orthorhombic molybdenum diiodide in No. 64 by r²SCAN, corrected for spin-orbit coupling => heat of formation -0.46 eV/atom; vs experimental value: formation enthalpy = -105 kJ/mol
zinc-blende aluminum nitride by PBE0 => heat of formation -1.50 eV/atom; vs experimental value: AlN (P63mc): formation enthalpy = -76.5 kcal/mol (298 K)
C14 YOs2 in P63/mmc by SCAN => heat of formation -0.41 eV/atom; vs experimental value: formation enthalpy = -74.4 kJ/mol (powder, direct synthesis calorimetry at 1473 K)
tetragonal Li₂EuGeS₄ in No. 121 by vdW-DF3-opt2 => heat of formation -1.31 eV/atom
zinc-blende cadmium selenide in No. 216 by optB86b-vdW => heat of formation -0.56 eV/atom; vs experimental value: CdSe (P63mc): formation enthalpy = -144.8 kJ/mol
half-Heusler HfCoSb in F-43m by vdW-DF3-opt2 => heat of formation -0.71 eV/atom
B1 niobium(IV) carbide by LDA => heat of formation -0.63 eV/atom; vs experimental value: formation enthalpy = -139.8 kJ/mol (fcc, 298 K)
tetragonal iridium dioxide in No. 136 by revTPSS => heat of formation -0.72 eV/atom; vs experimental value: formation enthalpy = -241.5 kJ/mol (298 K)